According to vdW-DF2, Tl2ZrF6 (P-3m1, No. 164) (biaxially strained by +3% in the (0001) plane) has a volume per atom of 18.5 Å^3/atom. According to G0W0+BSE, Si2CN4 (Aea2, No. 41) has a ground-state direct-exciton binding energy of 1.554 eV and a RI at 589 nm (incl. excitons) of 1.850. According to r2SCAN meta-GGA, platinum digermanide (Fm-3m, No. 225) (remark: without LO-TO splitting) has a highest phonon wavenumber at q = 0 (without LO–TO splitting) of 169 1/cm. At the SevenNet-0+D3(BJ) (machine-learned potential) level, CsCd4P2As (P4/mmm, No. 123) shows a formation enthalpy of -0.16 eV per atom. According to optB88-vdW, ZrTiSe4 (P2/m, No. 10) (under uniaxial strain of -3% in the [010] direction) has a near-Fermi-level density of states (DOS, window half-width ≈ 0.2 eV) of 0.211 states/eV per atom, a strain energy per atom of 7.056 meV atom⁻¹ and a uniaxial stress σ (positive in tension) of -3.141 GPa. At the DFT (PBEsol) level, LaNiZnSi (R3m) shows an elastic stiffness c13 of 59.17 GPa, an elastic stiffness c33 of 117.8 GPa, an elastic stiffness c44 of 34.26 GPa, a free-carrier plasma energy averaged over all directions of 4.049 eV, an ωp (basal plane) of 4.370 eV and an intraband plasma energy for polarisation parallel to the c axis of 3.312 eV. According to DFT (PBEsol), AgRbK2OI2 (I4mm, No. 107) (remark: without LO-TO splitting) has a highest phonon wavenumber at q = 0 (without LO–TO splitting) of 489 1/cm. At the PET-OMAD-S (machine-learned potential) level, L10 AuCu (under uniaxial strain of +1% in the [100] direction) shows a lowest optical phonon frequency at Γ (imaginary shown as negative) of 145.4 1/cm. At the MS1 level, lanthanum diselenide (C2/m, No. 12) shows a volume per atom of 29.8 Å^3/atom. According to DFT-LDA, MgAl2Se4 (I-42m, No. 121) has a formation enthalpy of -0.95 eV per atom. According to AM05, PdAu3Zn4 (P4/mmm, No. 123) has a calculated Eg of 0.00 eV. At the TM level, W2AlC (P6_3/mmc, No. 194) shows a volume per atom of 13.0 Å^3/atom. At the PET-OMat-S (machine-learned potential) level, BaSrZn2Sn2 (P-3m1, No. 164) (remark: without LO-TO splitting) shows a highest phonon wavenumber at q = 0 (without LO–TO splitting) of 169 1/cm. At the WC level, YIrAl (P-62m, No. 189) shows a near-Fermi-level density of states (DOS, window half-width ≈ 0.2 eV) of 0.710 states/eV per atom. According to HSE06 hybrid DFT, Cd2Zn4S3Se3 (P3m1, No. 156) (biaxially strained by +0.5% in the (10-10) plane) has a lattice parameter c of 20.12 Å, a ρ of 4.836 g/cm3, an avg. NN distance rNN of 2.442 Å, a shortest bond length from Zn to its first coordination sphere of 2.355 Å, a first-shell Zn bond distance (max.) of 2.475 Å and an out-of-plane strain normal to (10-10) of -0.448 %. According to MACE-MPA-0 (machine-learned potential), MgBeZn2Te4 (R3m) (-1.6% biaxial strain in the (10-10) plane) (remark: without LO-TO splitting) has a highest phonon wavenumber at q = 0 (without LO–TO splitting) of 486 1/cm. At the DD-PBE0 level, beta-beryllia (biaxially strained by +1.2% in the (001) plane) shows a calculated Eg of 10.49 eV. Experimentally, unstrained BeO (P63mc) has a band gap of 10.5 eV (300 K, average over anisotropy). At the PET-OMat-S (machine-learned potential) level, AgCu2Al4 (Cmmm, No. 65) shows a Voigt–Reuss–Hill shear modulus of 27.68 GPa, a polycrystalline Young's modulus (Hill) of 75.58 GPa, a ν (Hill average) of 0.365, an aggregate compressional wave velocity VP of 5.004 km/s, a vt (polycrystal) of 2.304 km/s and a Debye temperature ΘD from the average sound velocity of 309.3 K. According to HSE06+D3(BJ), InGaSSe (R3m, No. 160) (biaxially strained by -2% in the (0001) plane) has a calculated smallest direct gap of 1.956 eV. According to r²SCAN+SOC, Zn3Sc2Os (P4/mmm, No. 123) (remark: doubtful) has a near-Fermi-level density of states (DOS, window half-width ≈ 0.2 eV) of 0.333 states/eV per atom. At the r2SCAN meta-GGA level, Pb3CdTe4 (Pmmm) (+2% biaxial strain in the (001) plane) (remark: without LO-TO splitting) shows a highest phonon wavenumber at q = 0 (without LO–TO splitting) of 114 1/cm. According to r²SCAN0, aluminium niobate (Cmmm, No. 65) has a calculated smallest direct gap of 4.129 eV. According to PET-OMAD-S (machine-learned potential), CsLiTeBr6 (P312, No. 149) has a Voigt–Reuss–Hill shear modulus of 4.37 GPa, a polycrystalline Young's modulus (Hill) of 11.57 GPa, an elastic stiffness c11 of 18.14 GPa, an elastic stiffness c12 of 7.88 GPa, an elastic stiffness c13 of 8.46 GPa and an elastic stiffness c33 of 14.08 GPa. According to WC, BaCaIn2N2 (Imma, No. 74) (at the lattice parameters of BaSrIn2N2) has a near-Fermi-level density of states (DOS, window half-width ≈ 0.4 eV) of 0.210 states/eV per atom. At the DFT-LDA level, RuPd5 (P-62m, No. 189) shows a near-Fermi-level density of states (DOS, window half-width ≈ 0.2 eV) of 1.925 states/eV per atom. According to AM05, Ta3Mo5 (C2, No. 5) (remark: doubtful: it includes the strain energy of another functional's geometry) has a formation enthalpy of -0.15 eV per atom. At the DFT (PBEsol) level, Zr6CoIn2 (P-62m, No. 189) shows an elastic stiffness c33 of 165.6 GPa, an elastic stiffness c44 of 43.25 GPa, a ν (Hill average) of 0.319, an aggregate compressional wave velocity VP of 4.755 km/s, a vt (polycrystal) of 2.451 km/s and a Debye temperature ΘD from the average sound velocity of 297.3 K. According to HISS+SOC, Pb3SnS2Se2 (R-3m, No. 166) has a calculated smallest direct gap of 0.196 eV. At the SevenNet-0 (machine-learned potential) level, BaPbSnO4 (Cmcm, No. 63) (remark: without LO-TO splitting) shows a highest phonon wavenumber at q = 0 (without LO–TO splitting) of 691 1/cm. According to HSE06+D3, Mg2Al2S3Te2 (P-3m1, No. 164) (under 4.5 GPa pressure) (remark: without LO-TO splitting) has a highest phonon wavenumber at q = 0 (without LO–TO splitting) of 606 1/cm. At the r2SCAN meta-GGA level, barium indate (C2/m, No. 12) shows a volume per atom of 17.2 Å^3/atom. In the lab, Ba2In2O5 (Ima2) shows a volume of 16.97 Å³/atom (diffraction). At the PET-OMat-S (machine-learned potential) level, Ni9In2Sb (P-3m1, No. 164) shows a formation enthalpy of -0.09 eV per atom.